At the PBEsol+DMFT level, the Ta-Ru-Al compound TaRu2Al5 (I4/mmm) shows a largest screened d-shell local moment in the paramagnetic phase of 0.080 μ_B, a highest instantaneous on-site magnetic moment of the d electrons of 1.360 μ_B and a m*/m_band of 1.066.
According to r2SCAN, the Ti-Mo-Ag-Cu compound Ti2Mo2AgCu5 (P4mm) has an E_f of 0.1 eV per atom.
According to WC, Mn5Fe4Pd (P4/mmm) has a mean density of states in a window of roughly ±0.2 eV centred on E_F of 1.085 states/eV per atom, a spin polarization around the Fermi energy of 47.32 % and a largest on-site spin moment of 2.956 μ_B.
At the RPA@r²SCAN level, the V-Cr compound VCr7 (P4/mmm) shows an E_f of 0.0 eV per atom.
According to PBEsol, an ultrathin sheet of NbSe2Cl2 has an EA of 4.2 eV.
At the r2SCAN level, tantalum(III) nitride (P6_3mc) shows a mean density of states in a window of roughly ±0.2 eV centred on E_F of 0.186 states/eV per atom and an energy per atom referenced to the WC-type structure of 421.7 meV/atom.
According to PET-OMat-S (machine-learned potential), cesium rubidium potassium chloride (CsRbK4Cl6) (C2/m) has an E_f of -2.1 eV per atom.
At the MACE-MPA-0 (machine-learned potential) level, the Sc-Hf-Co compound Sc3HfCo4 (Pmmm) (remark: without LO-TO splitting) shows a top zone-centre optical mode of 242 1/cm.
According to LDA, GeSi11 (P31m) has a computed smallest direct gap of 0.762 eV.
At the rVV10 level, rubidium tantalum chloride (RbTaCl6) (Cmme) (at 2.5 GPa) shows an a-axis lattice constant of 9.043 angstrom, a b lattice parameter of 12.30 angstrom, a unit-cell edge length c of 7.242 angstrom, a density of 3.951 g cm⁻³, a ⟨d_NN⟩ of 2.600 angstrom and an average first-shell bond length around the Cl site of 2.794 angstrom.
At the LDA level, uranium monoarsenide (P6_3/mmc) shows a cell volume per atom of 28 A^3/atom. In experiments on UAs (Fm-3m), the volume is 23.96 Å³/atom (diffraction).
According to HISS+SOC, Sn3Ge2Si7 (P3m1) (+2% biaxial strain in the (11-20) plane, other dimensions held) has a computed smallest direct gap of 0.709 eV.
At the rVV10 level, C14Cl8S2 (P2_1/c) (remark: without LO-TO splitting) shows a top zone-centre optical mode of 1528 1/cm.
According to LDA, MgHgS2 (C2/c) has a computed band gap of 1.1 eV.
At the HSE06 level, SrPbPBr (Pmm2) shows a computed smallest direct gap of 1.756 eV and a median optical excitation energy of 4.482 eV.
According to HSE06, sodium silver thallium fluoride (Na2AgTlF6) (R3) (ε_biax = -2% in the (11-20) plane) has a computed smallest direct gap of 2.911 eV, a strain energy per atom of 2.484 meV/atom and a mean in-plane stress σ_∥ (positive = tensile) of -1.074 GPa.
According to rev-vdW-DF2, platinum lead phosphide (Pt5PbP) (P4/mmm) (ε_biax = +2.4% in the (110) plane) has a mean density of states in a window of roughly ±0.2 eV centred on E_F of 0.373 states/eV per atom.
At the rMS-RPBEl level, the Sc-Ag-Cu-Zn compound Sc4AgCu2Zn (R-3m) shows a mean density of states in a window of roughly ±0.2 eV centred on E_F of 0.680 states/eV per atom.
At the HSE06 level, Si3GeC6 (Cm) (ε_[100] = +1.2%, uniaxial) shows a computed band gap of 1.2 eV.
According to SevenNet-l3i5 (machine-learned potential), lead niobium iridium oxide (Pb2NbIrO6) (Fm-3m) (in the Ba2NbIrO6 lattice) has a longitudinal sound velocity v_l (polycrystalline) of 5.105 km/s, a transverse elastic wave velocity in the polycrystal of 2.457 km/s and a Debye temperature from elastic wave velocities of 342.2 K.
According to mBEEF, xenon(II) fluoride (I4/mmm) (ε_[001] = +1.5%, uniaxial) has a harmonic average of the effective mass of holes over crystal directions of 2.085 m₀.
At the HSE06+D3 level, neon (Im-3m) shows an effective mass of electrons of 0.77 m₀. Experiment gives Ne (solid, Fm-3m) an electron mass of 0.5 m_e (from Wannier series of methyl iodide impurity, impurity absorption spectra).
At the PBEsol level, LuCuSn2 (P4/nmm) (remark: without LO-TO splitting) shows a top zone-centre optical mode of 185 1/cm.
At the MGGAC level, Cd2SnGeS6 (R3) shows a computed band gap of 1.5 eV.